Simulation summary

Sr₃Mg₃In₂Ga in P6̄2m, No. 189 was studied in GGA-PBEsol, where its C44 equals 35.57 GPa, its Poisson's ratio from the Hill-averaged bulk and shear moduli equals 0.272, its speed of sound (longitudinal, polycrystalline) equals 3.798 km/s, its transverse elastic wave velocity in the polycrystal equals 2.126 km/s and its θD from the mean sound velocity equals 230.1 K. Within HSE06+D3, CH4N2Se in P21/c (on the lattice of CH4N2S) is found to have a mean nearest-neighbour (NN) spacing of 1.159 angstrom and an average first-shell bond length around the Se site of 1.779 angstrom. Mg5ZnSSe5 in R3 was studied in GW (G0W0 from r2SCAN), where its theoretical Eg equals 4.25 eV. Within vdW-DF-C09, TiW₂ in Fd3̄m, No. 227 is found to have a theoretical Eg of 0.00 eV. A sheet of CdPb₅O₆ was studied in LDA, where its E_vac − E_VBM equals 4.52 eV. Within GGA-PBEsol, CdBe3S3Se in Amm2 is found to have an atomic volume of 17.4 Å³ per atom. MnIr₂Sn in Fm3̄m, No. 225 (keeping the MnIr₂Ga lattice) was studied in r²SCAN, where its largest local spin magnetic moment μ_spin equals 3.826 μ_B. Pt₂Co₃Si₄ in P3m1, No. 156 was studied in GGA-PBEsol, where its E_form equals -0.35 eV/atom. Within r2SCAN+D3(BJ), Ag₅Au₂ in I4/mmm, No. 139 (under biaxial strain of +2% in the (100) plane) is found to have an energy relative to the unstrained structure of 8.723 meV per atom and an average of the two in-plane principal stresses (tension taken as positive) of 4.065 GPa. Within r²SCAN, Cu3VSe4 in P-43m (started as Cmm2) is found to have a total energy with respect to the Imm2 structure of -147.4 meV per atom. Within r2SCAN+SOC, Ca₂Al₃Ga₅ in P2, No. 3 is found to have a density of states N(E) averaged over approximately EF ± 0.2 eV of 0.166 states/eV per atom and a ΔE relative to the C222 configuration of 57.45 meV per atom. CoIn2Si2 in C2/m was studied in r²SCAN, where its atomic volume equals 17.3 Å³ per atom. Within HSE06, Sc₂Ti₂PSb in I4mm, No. 107 (remark: doubtful: it includes the strain energy of another functional's geometry) is found to have an E_form of -0.97 eV/atom. Within GGA-PBEsol, Hf5As4 in I4/m is found to have an E_form of -0.80 eV/atom. Within r²SCAN, PtCo8 in I4/mmm is found to have a reflectivity R(λ = 589 nm) of 64.85 %, a RI at 589 nm of 2.494, an extinction coefficient k at 589 nm of 4.022, a RI at 193 nm of 1.271 and an extinction coefficient k at 193 nm of 1.786. Cu₂SiSe₂S in Cmc2₁, No. 36 was studied in r²SCAN, where its E_form equals -0.41 eV/atom. Pt₄PdNi in Cmmm, No. 65 was studied in MACE-MPA-0 (machine-learned potential), where its atomic volume equals 15.2 Å³ per atom. Within r²SCAN, KRhSe₂ in R3̄m, No. 166 (-1% [0001] uniaxial strain) is found to have an atomic volume of 22.7 Å³ per atom. C₂H₇ClN₄O₅ in P2₁/c, No. 14 was studied in LDA, where its theoretical lowest direct bandgap equals 4.869 eV. Cu₂GeSe₃ in Cc, No. 9 was studied in r2SCAN0 (remark: doubtful), where its theoretical Eg equals 1.17 eV. Measurements on it find a band gap of 0.81 eV (300 K, optical absorption edge). Within SG4, La3Ag2NiGa2Sn in Imm2 (remark: doubtful: it includes the strain energy of another functional's geometry) is found to have a ΔE relative to the Amm2 configuration of 5.101 meV per atom. YLu2Sc3Pd6 in Immm (-1% uniaxial strain along [001]) was studied in r²SCAN, where its atomic volume equals 19.1 Å³ per atom. Within r2SCAN+D3(BJ), β-GaS in P63/mmc (+1.5% uniaxial strain along [11-20]) is found to have an atomic volume of 21.6 Å³ per atom. In experiments on unstrained GaS (P63/mmc), the volume is 21.57 Å³/atom (diffraction). Within HSEsol, ZrSn2S6 in P-31c is found to have a theoretical lowest direct bandgap of 1.608 eV. wolframite-type GaTaO₄ was studied in HSE06+BSE, where its Eb^exc of the direct-exciton ground state equals 0.698 eV, its optical gap (lowest bright exciton) equals 4.732 eV, its E_onset (α = 10 μm⁻¹) equals 4.709 eV, its reflectivity R(λ = 589 nm) equals 13.98 % and its RI at 589 nm equals 2.195. CoB in Pnma, No. 62 was studied in r²SCAN, where its lattice parameter a equals 5.116 angstrom, its lattice parameter b equals 3.044 angstrom, its lattice constant c equals 3.886 angstrom, its ρ equals 7.654 g/cm³, its mean nearest-neighbour (NN) spacing equals 1.951 angstrom and its shortest Co–neighbor distance in the first coordination shell equals 2.066 angstrom. Measurements on it find a = 5.25, b = 3.042, c = 3.956 Å (powder X-ray diffraction, on the paper's own axes) and a density of 7.25 g/cm³ (291 K). Ce2CuAuO2S2 in P21/m (on the lattice of Ce2CuAgO2S2) was studied in GGA-PBEsol, where its magnetization M equals 0.16 μB per atom. Y3PdCd2 in P-3m1 was studied in GGA-PBEsol, where its E_form equals -0.52 eV/atom. Within rev-vdW-DF2, 3R-NbS₂ (pressure: 1 GPa) is found to have a reflectivity R(λ = 589 nm) of 29.72 %, a RI at 589 nm of 3.377, an extinction coefficient k at 589 nm of 0.250, a RI at 193 nm of 1.707 and an extinction coefficient k at 193 nm of 2.297. Within BEEF-vdW, Mg₃HgZn₄Se₈ in P3m1, No. 156 (under biaxial strain of -1% in the (0001) plane) is found to have a theoretical lowest direct bandgap of 0.550 eV. RhSnTe in P2₁/c, No. 14 (pressure: 1.5 GPa) was studied in HSE06, where its theoretical lowest direct bandgap equals 0.701 eV. HfPtO₄ in Cmmm, No. 65 (Cmmm starting structure) was studied in vdW-DF-cx (remark: doubtful), where its CBM effective mass equals 0.39 m₀.